{"formula": "trigonal BaSi2", "sg": "P-3m1, no. 164", "case": "-2.25% equibiaxial strain in (11-20)", "measured": "BaSi2 (high-pressure form, EuGe2 type, P-3m1): density = 4.26 g/cm³; unstrained BaSi2 (P-3m1): a = 4.061, c = 5.293 Å (polycrystal, powder XRD)", "xc": "DFT-r2SCAN", "unit-cell parameter a [angstrom]": 4.001, "c lattice constant [angstrom]": 5.257, "calculated density [g/cm3]": 4.335, "mean nearest-neighbor separation [angstrom]": 2.678, "minimum distance from Si to its nearest neighbors [angstrom]": 2.393, "first-shell Si bond distance (max.) [angstrom]": 2.426}